## LaNiO₄Sr (I4mm), (100) surface, 5.7 Å thick
DFT (PBEsol) results
density of states within about 0.2 eV of the Fermi level: 0.336 states/eV per atom
spin polarisation near the Fermi level: -40.99 %
largest spin moment on one atom: 0.870 μB

## zinc-blende AsIn (F4̄3m)
HSE06 hybrid DFT results
calculated widest gap near the Fermi level: 0.519 eV
calculated gap between filled and empty levels: 0.519 eV
measured: band gap = 0.36 eV (zincblende, 300 K, direct)

## CdZn2Te3 (Imm2)
HSE06 hybrid DFT results
calculated band gap: 1.9 eV

## Hf3TiN2 (Amm2), neutral Hf vacancy (site 1 of 2), 24-atom cell, from the pure elements
r2SCAN meta-GGA results
defect formation energy: 3.6 eV

## Li2O (Fm-3m), (110) surface, 8.1 Å film
HSE06 hybrid DFT results
calculated band gap: 4.7 eV
measured: bulk Li2O (Fm-3m): band gap = 8.0 eV

## Al₄AsInSb₄ (R3m), (112̄0) surface, 8.7 Å thick
MS1 results
calculated smallest direct gap: 1.423 eV

## BaLaNbO₆Zn (P1), F substitutional on O (F_O) (site 3 of 6), 1-in-24 replacement
HISS results
net spin moment of the cell: 1 μB
largest spin moment on one atom: 0.532 μB

## K2PbSnAs2 (P3m1), (11-20) surface, 4.2 Å film
HSE06 hybrid DFT results
mean distance to the nearest neighbour: 2.818 Å
distance between the film's outermost nuclei: 3.319 Å
shortest distance between two atoms: 2.558 Å

## IrO₈V₂W (Imm2), Mo substitutional on vanadium (Mo_V) (site 2 of 2), 1-in-6 replacement
r2SCAN meta-GGA results
density of states within about 0.4 eV of the Fermi level: 0.197 states/eV per atom
spin polarisation near the Fermi level: 80.55 %
net spin moment of the cell: 7.998 μB
largest spin moment on one atom: 1.480 μB

## Al₅Ni (P3̄m1)
r2SCAN meta-GGA results
volume: 15 Å³ per atom

## Ag₁₀BaZn₂ (P1̄), neutral Zn vacancy (V_Zn), supercell size: 26 atoms, reference: pure elements
r2SCAN+SOC results
remark: doubtful: it includes the strain energy of another functional's geometry
defect formation energy: 1.0 eV

## K2CuO2, (110) film, about 11 Å thick (on the ordered crystal's own axes), with Co for the outermost Cu
DFT-LDA results
remark: doubtful: the run may have ended in a false, metastable or unconverged electronic or spin state
density of states within about 0.2 eV of the Fermi level: 1.696 states/eV per atom
spin polarisation near the Fermi level: -24.67 %
largest spin moment on one atom: 2.126 μB

## Al₄NP₃ (R3m), (112̄0) surface, 9.2 Å thick
HISS results
calculated band gap: 2.1 eV

## Cd2HgS2Se (Imm2), (010) surface, 6.3 Å film
HSE06 hybrid DFT results
calculated smallest direct gap: 2.021 eV

## Co₂CuTa (P4/mmm), Sc substitutional on Ta (Sc_Ta), 1-in-8 replacement
HSE06 hybrid DFT results
remark: doubtful: the average over energy may be far from the value at the Fermi level itself, and can even change the other way
density of states within about 0.4 eV of the Fermi level: 0.226 states/eV per atom

## Cs₂S₂Se (Cmc2₁), neutral Cs vacancy (V_Cs) (site 1 of 2), supercell size: 40 atoms
r2SCAN meta-GGA results
mean outward shift of the defect site's first shell of neighbours: 0.159 Å
largest shift of a host atom: 0.251 Å

## AlAu₂ (I4₁/amd), (001) surface, 5.7 Å thick
DFT-LDA results
remark: doubtful: it includes the strain energy of another functional's geometry
surface energy: 0.9 J/m²

## argutite (GeO₂), Sn substitutional on Ge (Sn_Ge), 1-in-8 replacement
HSE06 hybrid DFT results
calculated widest gap near the Fermi level: 3.576 eV
calculated gap between filled and empty levels: 3.576 eV
measured: undoped GeO2 (rutile, P42/mnm): band gap = 4.68 eV

## At₃Cd (C2), neutral At vacancy (V_At) (site 3 of 4), supercell size: 32 atoms, chemical potential limit: Cd-rich
HSE06 hybrid DFT results
remark: doubtful: it includes the strain energy of another functional's geometry
defect formation energy: 1.5 eV

## Ti3Ru2Pt (P4/mmm), (110) surface, 6.6 Å film
DFT (PBEsol) results
work function: 4.5 eV

## GaS₃Se₄Y₈ (R3̄m), Cl substitutional on Se (Cl_Se) (site 2 of 2), 1-in-8 replacement
HSE06 hybrid DFT results
density of states within about 0.4 eV of the Fermi level: 0.297 states/eV per atom

## In3Al3SeSTe4 (Cm)
OFR2 results
calculated band gap: 1.4 eV

## CCrNTi (P1̄), neutral Ti vacancy (V_Ti) (next to 2 C and 4 N), supercell size: 32 atoms, reference: pure elements
DFT (PBEsol) results
defect formation energy: 4.7 eV

## H₆PtSr₂ (Cmce)
PET-MAD-S 1.6 (machine-learned potential) results
volume: 12 Å³ per atom

## Mg5P8 (C2/m)
HSE06 hybrid DFT results
calculated widest gap near the Fermi level: 1.157 eV
calculated gap between filled and empty levels: 1.157 eV

## UAuSb2 (P4/nmm), neutral U vacancy, 32-atom cell
PBEsol+SOC results
density of states within about 0.4 eV of the Fermi level: 1.354 states/eV per atom
net spin moment of the cell: 2.676 μB
largest spin moment on one atom: 1.649 μB
largest orbital moment on one atom, in size: 2.332 μB

## Co2PtCu2 (C2/m)
DFT (PBEsol) results
density of states within about 0.4 eV of the Fermi level: 0.927 states/eV per atom
spin polarisation near the Fermi level: -52.94 %
largest spin moment on one atom: 1.661 μB

## CsReCl6 (R-3), (11-20) surface, 4.7 Å film
HSE12s results
calculated band gap: 1.5 eV

## IrW, (110)-oriented film, ≈8-Å-thick layer, film plane {100} in the underlying cubic frame, outermost Ir exchanged for Ni
HSE12 results
calculated band gap: 0.0 eV

## HfN₅TiZr₃ (I4mm)
PET-OMat-S (machine-learned potential) results
energy of formation: -1.8 eV per atom

## Mn₂Ta₃W, (101)-oriented film, ≈12-Å-thick layer, film plane {310} in the underlying cubic frame, outermost Mn exchanged for Co
HSE06 hybrid DFT results
calculated band gap: 0.0 eV

## CdHgS₂ (I4̄2d), (110) surface, 6.2 Å thick
HISS results
ionization potential: 6.6 eV